Within r2SCAN meta-GGA, LaFe2Si2 (space group I4/mmm) is found to have a net magnetization of 0.00 μ_B/atom.
STa6 (space group P-1) was studied in r2SCAN meta-GGA, where its volume per atom equals 17.5 Å³ per atom. Experimentally, it has a volume of 17.26 Å³/atom (diffraction).
pyrochlore neodymium stannate was studied in r²SCAN0 (remark: 4f moments left out), where its net magnetization equals 0.00 μ_B/atom.
As4CdGeIn2 (space group I-4) was studied in r²SCAN+rVV10, where its volume per atom equals 26.5 Å³ per atom.
an In15Sb16Y(001) slab (space group Cm) was studied in r²SCAN+rVV10, where its surface energy equals 0.47 J/m^2.
alpha-copper niobate was studied in HSE06 hybrid DFT, where its calculated bandgap energy equals 3.73 eV. In the lab, CuNb2O6 (phase not stated) shows a band gap of 1.9 eV (powder, p-type, solution combustion synthesis, calcined at 600 C).
Within r2SCAN meta-GGA, interstitial C (C(i)) in Cu5Ge2 (space group Cmcm) (remark: sensitive to the k-mesh) is found to have a binding energy Eb of one inserted C atom of -2.72 eV.
The (0001) surface of V2GaC (space group P63/mmc) was studied in r2SCAN meta-GGA, where its surface energy equals 2.47 J/m^2.
Ag3As2K3 (space group R-3m) was studied in r²SCAN+rVV10, where its mass per unit volume equals 4.58 g cm⁻³, its decomposition energy (negative if stable) equals -32 meV per atom and its cohesive energy per atom equals 2.72 eV per atom.
The (131) surface of Na2NiO3 (space group C2/m) (no spin) was studied in r2SCAN meta-GGA, where its surface energy equals 0.78 J/m^2.
LuGa8V7O24 (space group P-3m1) was studied in r²SCAN+U (remark: the magnetic order is undecided), where its largest atomic magnetic moment equals 1.62 μ_B, its Js equals 0.39 T and its energy gain of the FM state over the most stable alternative spin configuration equals 0.0 meV per magnetic atom.
strontium orthotellurate (space group P21/c) was studied in r2SCAN meta-GGA, where its high-frequency dielectric constant ε∞ (r2SCAN) equals 3.40.
Within r²SCANh, N47PSc16W16 (space group P1) is found to have a calculated bandgap energy of 1.58 eV.
Within r²SCAN+U, Ba16Mn7O32Zr (space group C2/m) (remark: the magnetic order is undecided) is found to have a net magnetization of 0.05 μ_B/atom.
a PdTe2Th(11-20) slab (space group P3m1) was studied in RPA, on RPBE's structures, where its RPA adsorption energy of H equals 0.28 eV.
Within HSE06 hybrid DFT, Sr5CdNb36O96 (space group C2) is found to have a bandgap calculated with spin–orbit coupling (SOC) of 3.40 eV.
Within r2SCAN meta-GGA, BeLiPd2 (space group Fm-3m) is found to have a rigidity modulus of 65 GPa and a Young's modulus E of 168 GPa.
A neutral N vacancy defect (VN) in MgN2Sr2 (space group I4/mmm) was studied in r2SCAN meta-GGA, where its change in total supercell magnetisation on introducing a vacancy equals 0.00 μ_B.
perovskite lanthanum tungsten nitride was studied in a fit to the RPA's screening (on r²SCAN's bands), where its inverse screening length μ equals 1.46 Å⁻¹.
pyrochlore dysprosium stannate was studied in r2SCAN meta-GGA (remark: no self-trapped carrier was found), where its self-trapping energy EST for electrons equals 0.00 eV.
Within r²SCANh, Hf2ZrN4 (space group Cmcm) is found to have a calculated minimum direct energy gap of 1.03 eV, a bandgap calculated with spin–orbit coupling (SOC) of 0.78 eV, a mass per unit volume of 10.02 g cm⁻³ and a decomposition energy (negative if stable) of -2 meV per atom.
Within r²SCAN+rVV10, BaCl6Pb2 (space group P-31m) is found to have a mass per unit volume of 4.14 g cm⁻³, a decomposition energy (negative if stable) of 102 meV per atom and a cohesive energy per atom of 3.70 eV per atom.
BiLa2N (space group P4/nmm) was studied in r²SCAN+rVV10, where its formation enthalpy equals -1.52 eV per atom.
Within DFT (PBEsol), Ba2O6TeZn (space group Fm-3m) is found to have a hydrogenic donor binding energy of 8.1 meV, a donor Bohr radius of 44.3 Å and an effective static dielectric constant seen by a point charge of 20.0.
BaCdCl4 (space group I41/a) was studied in an estimate of Ce³⁺'s light (r²SCAN+U ΔSCF and a learned potential's force constants), where its predicted Stokes shift ΔS of the Ce³⁺ activator equals 0.13 eV and its predicted full width at half maximum of each of the two Ce³⁺ emission sub-bands at 300 K equals 140 meV.
LiSi24Ta11 (space group C2) was studied in r2SCAN meta-GGA, where its volume per atom equals 14.4 Å³ per atom.
Within r²SCAN+U, Mn4O15Sr7 (space group P21/c) (element: O, face: (0 1 0)) is found to have a formation energy of a surface O vacancy of 1.86 eV.
HfVP (space group Pnma) was studied in r2SCAN meta-GGA, where its mass per unit volume equals 9.71 g cm⁻³, its decomposition energy (negative if stable) equals -146 meV per atom, its cohesive energy per atom equals 5.98 eV per atom and its DOS at EF equals 0.42 per eV per atom.
Within r2SCAN meta-GGA, HgMoTi2 (space group P4/mmm) is found to have a rigidity modulus of 48 GPa and a Young's modulus E of 130 GPa.
The (100) surface of defect chalcopyrite CdGa2S4 (space group I-4) was studied in band alignment in G0W0 (on r²SCAN's bands) (remark: about 0.5 eV less on a face of like energy), where its G0W0 ionization potential equals 8.48 eV and its G0W0 electron affinity of the most stable surface equals 4.71 eV.
chalcopyrite copper aluminum diselenide was studied in HSE06+D3, where its net magnetization equals 0.00 μ_B/atom.
La5O12Os2 (space group C2/m) was studied in r2SCAN meta-GGA, where its formation enthalpy equals -2.88 eV per atom.